DFT results

At the r²SCAN level, orthorhombic Ag₂SO₄ (Fddd) shows a formation energy of -1.02 eV per atom. When it is measured, the formation enthalpy is -716 kJ/mol (298.15 K, evaluated thermochemical table). At the PW91 level, a (10-10)-oriented surface of In (P6₃/mmc) (thickness t = 11.4 Å) (remark: doubtful: it includes the strain energy of another functional's geometry) shows a surface energy γ of 0.28 J m-2. When In (I4/mmm) is measured, the mean surface energy is 0.6 J/m². According to PBEsol, the (110) surface of rock-salt ScN (Fm-3m) (6.3 Å film) has a theoretical minimum direct band gap of 1.047 eV. Experimentally, bulk ScN (rock-salt, Fm-3m) has a smallest direct gap of 2.1 eV. According to rVV10, Sn2PtS3Se3 (Cm) has a theoretical band-gap energy of 0.52 eV. At the HSE06@PBE level, Ga₄Al₂P₃Sb₃ (Cm) shows a theoretical band-gap energy of 0.72 eV. According to PBE, a (111)-oriented surface of vacancy-ordered double perovskite Cs₂TeCl₆ (Fm-3m) (thickness t = 6.0 Å) has a theoretical minimum direct band gap of 2.978 eV. According to AM05, a (11-20)-oriented surface of ordered Cd₀.₆Zn₀.₄S₀.₆Se₀.₄ (R3m) (thickness t = 8.1 Å) has an E_vac − E_CBM of 3.92 eV. At the PBE0@PBE level, a 2D sheet of ordered Sn₀.₅Ge₀.₅Se₀.₅S₀.₅ shows a theoretical band-gap energy of 1.71 eV. According to PBE+D2, a neutral P self-interstitial in AlB₃P₄ (P-43m) (32 atoms/cell) has a total magnetization of the cell of 0.995 μ_B and a largest local spin magnetic moment μ_spin of 0.115 μ_B. At the LDA level, Si-site Sn in Co₃NiSi₈ (Pm-3m) (substituted fraction x = 1/16) shows a substitution energy E_sub of 1.65 eV. According to LDA, a (11-20)-oriented surface of In₃AsSb₂ (P3m1) (thickness t = 4.5 Å) (remark: doubtful: it includes the strain energy of another functional's geometry) has a surface energy γ of 0.48 J m-2. At the r²SCAN level, ordered Ga₀.₅Al₀.₅P (P3m1) shows an atomic volume of 20.4 Å^3/atom.